We ran PBEsol on Ba4Sr6CoPd (Pmmm, No. 47) and found that its calculated E_gap is 0.0 eV.

When Cu3AgNb4O12 (P1, No. 1) (under 5 GPa pressure) is calculated with DD-RSH-CAM, the calculated E_gap is 2.4 eV.

When SnAu (R-3m) is calculated with HSE06 (remark: doubtful: it relaxed to a cell whose proportions differ from the given one's by over 8%), the calculated E_gap is 0.0 eV. When SnAu (B8_1, P63/mmc) is measured, the band gap is 0 eV (a metal, no gap).

When Ge3S5Te (P3m1) is calculated with HSE06, the calculated E_gap is 0.0 eV.

When CaMgTi4O10 (Amm2, No. 38) (under uniaxial strain of -0.5% in the [001] direction) is calculated with DD-r2SCANH, the calculated E_gap is 6.1 eV.

When VRhPtPd (P4mm, No. 99) is calculated with LDA, the calculated E_gap is 0.0 eV.

We ran r2SCAN+D3(BJ) on N (P4_2/mnm, No. 136) (under 2 GPa pressure) and found that its calculated E_gap is 6.8 eV. In experiments on N2 (Pa-3), the optical gap is 8.5 eV (film, 6 K, VUV absorption).

We ran LAK on AgCNS (C2/c, No. 15) and found that its calculated E_gap is 2.9 eV. Measurements on AgCNS (C2/c) find a band gap of 3.4 eV (powder, nanostructure, diffuse reflectance).